Compound; Space group; Case; Theory; Remark; Valence band maximum below the vacuum level [eV]; measured
(11-20)-oriented ordered Mg0.5Zn0.5O surface; P3m1; 6.6 Å thick; BLYP; -; 5.70; -
WSSe; -; sheet; HSEsol; doubtful; 6.24; -
ordered GeTe0.5Se0.5; -; isolated sheet; PBEsol; -; 4.30; -
ordered BiSbSe2.5S0.5; -; isolated sheet; HSE06@PBE; -; 5.94; -
anatase HfO2; I41/amd; (110) surface, 7.1 Å film; AM05; -; 5.77; -
(10-11)-oriented titanium dioxide surface; P3_121; 3.9 Å thick; HSE06; -; 8.51; TiO2 (phase not stated): ionisation energy = 7.3 eV
(10-10)-oriented w-boron nitride surface; -; 6.6 Å thick; HSE06; -; 6.55; -
CsLiBr2; P4/nmm; (100) surface, 10.5 Å film; PBE+D3; -; 6.03; -
(11-20)-oriented yttrium orthoaluminate surface; R-3c; 7.9 Å thick; PBEsol; -; 6.49; -
(100)-oriented ordered Si0.5Ge0.5 surface; Pmna; 7.9 Å thick hydrogen-passivated film; LDA; -; 4.73; -
(010)-oriented Bi3SbS2Te4 surface; Cm; 6.3 Å thick; LDA; -; 5.12; -
Sr2HfSnO6; I4/m; (100) surface, 8.7 Å film; PBEsol; -; 5.73; -
indium arsenide; -; (10-10)-cut slab, ≈8 Å thick, As → N substitution at the outermost As sites; PBE; -; 4.76; -
HfTiO4; I-4m2; (100) surface, 7.8 Å film; PBEsol; -; 6.89; -
(010)-oriented In4AlGaAs6 surface; Cm; 18.9 Å thick; PBE; -; 4.74; -
(110)-oriented HfSnS4 surface; Imma; 7.7 Å thick; HSE06@PBE; -; 6.75; -
ordered W0.5Mo0.5Te2; C2/m; isolated sheet, 2L; PBE0@PBE; -; 5.20; -
(10-10)-oriented Zn3SSe2 surface; P6_3mc; 6.9 Å thick; PBE; -; 5.72; -
diamond cubic Si; Fd-3m; (110) surface, 9.6 Å film, hydrogen-capped; LDA; -; 4.80; -
YInTeSe; R3m; (11-20) surface, 8.4 Å film; LDA; -; 4.28; -
(11-20)-oriented ordered LiAgCl1.5Br0.5 surface; R3m; 7.6 Å thick; revPBE+D3(BJ); -; 5.96; -
zirconia; -; (100)-cut slab, ≈8 Å thick, O → Se substitution at the outermost O sites; PBE; doubtful: the cells may differ in a second way, such as a distortion that only some of them made, so their differences needn't come from the stated change; 6.50; -
(100)-oriented orthorhombic magnesium silicon nitride surface; -; 5.3 Å thick; HSE06@PBE; -; 5.71; -
gallium(II) sulfide; -; isolated sheet; PBE; -; 6.27; -
CdMgSSe; R3m; (11-20) surface, 8.3 Å film; LDA; -; 6.18; -
Sn2AsBr; Pmn2_1; isolated sheet, 2L; LDA; -; 5.13; -
indium(I) iodide; -; (001)-cut slab, ≈12 Å thick, In → Tl substitution at the outermost In sites; r2SCAN; -; 5.07; -
(100)-oriented ordered InP0.8As0.2 surface; Imm2; 4.2 Å thick; r2SCAN; -; 5.57; -
(010)-oriented monoclinic yttrium niobate surface; -; 16.4 Å thick; PBE; -; 6.82; -
CsLaNF; R3m; (11-20) surface, 7.7 Å film; PBE; -; 1.96; -
δ-gallium selenide; -; isolated sheet, 3L; r²SCAN+D3(BJ); -; 5.57; GaSe (P-6m2): ionisation energy = 5.4 eV (ultraviolet photoemission in ultrahigh vacuum)
RbAu; Pm-3m; (110) surface, 11.9 Å film; PBE; -; 3.58; -